Q: What does DFT-PBEsol give for Ti2Co4CuRh (P4/mmm) (at 5 GPa)?
A: The mean atomic volume is 11.4 Å3/atom.

Task: estimate the GFN1-xTB (tight binding) result for ZrWS3Se (Pm) (+3% uniaxial strain along [001]) (remark: doubtful: it relaxed to a cell whose proportions differ from the given one's by over 8%).
Answer: mean atomic volume 20.1 Å3/atom

Task: estimate the DFT-PBEsol result for K2NaGeOF5 (I4mm).
Answer: mean atomic volume 14.0 Å3/atom

Task: estimate the DFT-PBEsol result for Sr2ZnNSb (P21/m).
Answer: mean atomic volume 24.4 Å3/atom

Q: What does DFT (r2SCAN) give for Rb3RhO4 (I4/mmm) (-3% uniaxial strain along [100])?
A: The mean atomic volume is 19.4 Å3/atom.

Q: What does vdW-DF-C09 give for Mg4Sc5Ni (P4/mmm) (+2% uniaxial strain along [001])?
A: The mean atomic volume is 21.4 Å3/atom.

In the lab, YSi2 (P6/mmm) shows a volume of 17.53 Å³/atom (diffraction).
Q: What does DFT (r2SCAN) give for YSi2 (C2/m)?
A: The mean atomic volume is 19.8 Å3/atom.

Q: What does EAM (force field) give for FePd3 (P4/mmm)?
A: The mean atomic volume is 14.0 Å3/atom.

Task: estimate the DFT-PBEsol result for double perovskite Sr2AlNbO6 (-3% biaxial strain in the (001) plane).
Answer: mean atomic volume 11.3 Å3/atom

Q: What does SG4 give for RuCoCu2Al6 (P3m1)?
A: The mean atomic volume is 14.4 Å3/atom.

Task: estimate the MACE-MPA-0 (machine-learned potential) result for TiSn3O8 (Immm).
Answer: mean atomic volume 12.1 Å3/atom

Measurements on LaCuO2 (R-3m) find a volume of 18.10 Å³/atom (diffraction).
Q: What does DFT-PBEsol give for 3R-LaCuO2?
A: The mean atomic volume is 17.7 Å3/atom.

Q: What does mBEEF give for CrB-type ScSi?
A: The mean atomic volume is 18.1 Å3/atom.

Q: What does GFN1-xTB (tight binding) give for Ge5Si10C (P3m1) (+1% biaxial strain in the (0001) plane)?
A: The mean atomic volume is 21.7 Å3/atom.

Q: What does r2SCAN+SOC give for TiMo (Fd-3m)?
A: The mean atomic volume is 15.9 Å3/atom.

Q: What does SevenNet-0 (machine-learned potential) give for CuSbF6 (P3m1)?
A: The mean atomic volume is 17.7 Å3/atom.

Q: What does MACE-MPA-0+D3(BJ) (machine-learned potential) give for Ba2BiTaO6 (C2/m)?
A: The mean atomic volume is 16.0 Å3/atom.

Task: estimate the DFT (r2SCAN) result for BaAg2MnS4 (I222).
Answer: mean atomic volume 22.9 Å3/atom

Q: What does hybrid DFT (HSE06) give for Ti2TaV3C4 (P-3m1) (at 4 GPa)?
A: The mean atomic volume is 11.3 Å3/atom.

Experiment gives KTlO (C2/m) a volume of 23.41 Å³/atom (diffraction).
Task: estimate the DFT-PBEsol result for KTlO (C2/m).
Answer: mean atomic volume 23.0 Å3/atom

Q: What does DFT-PBEsol give for Ca3SnF2 (Cmcm) (at 1 GPa)?
A: The mean atomic volume is 21.9 Å3/atom.

Task: estimate the GFN1-xTB (tight binding) result for ordered Sn0.6Si0.1Ge0.3 (Imm2) (at 0.5 GPa).
Answer: mean atomic volume 29.0 Å3/atom

As measured, HgTe (F-43m) at ambient pressure has a volume of 33.85 Å³/atom (diffraction).
Task: estimate the hybrid DFT (HSE06) result for HgTe (P63/mmc) (at 1 GPa) (remark: doubtful: it relaxed to a cell whose proportions differ from the given one's by over 8%).
Answer: mean atomic volume 34.8 Å3/atom

Q: What does PET-OMAD-S (machine-learned potential) give for LaTaN2O (Fmmm) (+0.5% biaxial strain in the (100) plane)?
A: The mean atomic volume is 13.1 Å3/atom.

Task: estimate the r2SCAN+D3(BJ) result for C4H4TlI3N2 (P-1) (at 4 GPa).
Answer: mean atomic volume 16.4 Å3/atom

Q: What does DFT (r2SCAN) give for ordered CaMgSi0.5Ge0.5 (P21/m)?
A: The mean atomic volume is 22.9 Å3/atom.

Q: What does DFT-PBEsol give for In6O3N2 (C2/m)?
A: The mean atomic volume is 15.0 Å3/atom.

Q: What does PET-OMat-S+D3(BJ) (machine-learned potential) give for Cs2Sb2TeSe3 (P1)?
A: The mean atomic volume is 40.9 Å3/atom.

Q: What does hybrid DFT (HSE06) give for AlO (Imm2)?
A: The mean atomic volume is 14.6 Å3/atom.

Q: What does vdW-DF3-opt1 give for Ti4RuFe3 (I4/mmm)?
A: The mean atomic volume is 12.9 Å3/atom.

Q: What does MACE-MPA-0 (machine-learned potential) give for CsGaCdCl6 (P312)?
A: The mean atomic volume is 33.8 Å3/atom.

When unstrained C8H8Br4 (P21/c) is measured, the volume is 13.40 Å³/atom (173 K, diffraction).
Q: What does r2SCAN+D3(BJ) give for C8H8Br4 (P21/c) (+2.25% biaxial strain in the (001) plane)?
A: The mean atomic volume is 13.5 Å3/atom.